Calculated properties

AuLi$_3$ in Fm$\bar{3}$m, uniaxial [001] strain of +1.5% / PET-OMAD-S (machine-learned potential) / average volume per atom 15 Å^3/atom [expt.: unstrained AuLi3 (Fm-3m): volume = 15.64 Å³/atom (diffraction)]
gamma-CuTi-type AgZr / r2SCAN / average volume per atom 20 Å^3/atom [expt.: volume = 19.85 Å³/atom (diffraction)]
ordered Si$_{0.5}$Sn$_{0.5}$ in P$\bar{6}$m2 / GFN1-xTB (tight binding) / average volume per atom 27 Å^3/atom
TaTiC2 in P-6m2 / PBEsol / average volume per atom 12 Å^3/atom
ordered Sc$_{0.5}$Al$_{0.5}$N in R$\bar{3}$m, +1.6% (0001) biaxial strain / PET-OMAD-S+D3(BJ) (machine-learned potential) / average volume per atom 10 Å^3/atom
ordered AlP$_{0.5}$Sb$_{0.5}$ in R3m / PBEsol / average volume per atom 25 Å^3/atom
sodium iodide (NaI) in Fm$\bar{3}$m / PBEsol+D3 / average volume per atom 31 Å^3/atom [expt.: volume = 33.90 Å³/atom (diffraction)]
Zn2SSe in P-4m2, +3% biaxial strain in the (001) plane / Stillinger-Weber (force field) / average volume per atom 22 Å^3/atom
titanium difluoride (TiF$_2$) in Fm$\bar{3}$m / PET-OMat-S (machine-learned potential) / average volume per atom 12 Å^3/atom [expt.: volume = 11.42 Å³/atom (diffraction)]
AgRbCl$_2$ in P4/mmm / LDA / average volume per atom 25 Å^3/atom
NbAl in I41/amd / CHGNet 0.3.0 (machine-learned potential) / average volume per atom 17 Å^3/atom
Ag$_2$PbS$_2$ in P$\bar{3}$m1 / vdW-DF-C09 / average volume per atom 22 Å^3/atom
half-Heusler titanium nickel tin in F$\bar{4}$3m / MS2 / average volume per atom 17 Å^3/atom [expt.: volume = 17.47 Å³/atom (diffraction)]
ScZnSb in F-43m / PBEsol / average volume per atom 22 Å^3/atom
Li$_5$Ba in P6/mmm / r2SCAN / average volume per atom 30 Å^3/atom
Ga$_3$N$_2$As in I$\bar{4}$m2 / PET-OMAD-S (machine-learned potential) / average volume per atom 15 Å^3/atom
half-Heusler PtScSb in F$\bar{4}$3m / LDA / average volume per atom 20 Å^3/atom
B2NP in Cm / PBE+D3 / average volume per atom 10 Å^3/atom
magnesium oxide (MgO) in Fm$\bar{3}$m, +2% (110) biaxial strain / PBE+D3 (remark: doubtful) / average volume per atom 10 Å^3/atom [expt.: unstrained MgO (Fm-3m): volume = 9.34 Å³/atom (diffraction)]
cesium iodide (CsI) in Fm$\bar{3}$m / PET-OMAD-S (machine-learned potential) / average volume per atom 56 Å^3/atom [expt.: CsI (Pm-3m): volume = 47.62 Å³/atom (diffraction)]
antimony thiophosphate (SbPS$_4$) in I$\bar{4}$ / PBEsol / average volume per atom 23 Å^3/atom [expt.: SbPS4 (P-1): volume = 25.58 Å³/atom (293 K, diffraction)]
zinc-blende cadmium telluride / PBEsol+D3 / average volume per atom 33 Å^3/atom [expt.: volume = 34.01 Å³/atom (diffraction)]
SnPdAuGa in P3m1 / SevenNet-l3i5 (machine-learned potential) / average volume per atom 20 Å^3/atom
K$_2$HI in P4/mmm / PBEsol / average volume per atom 37 Å^3/atom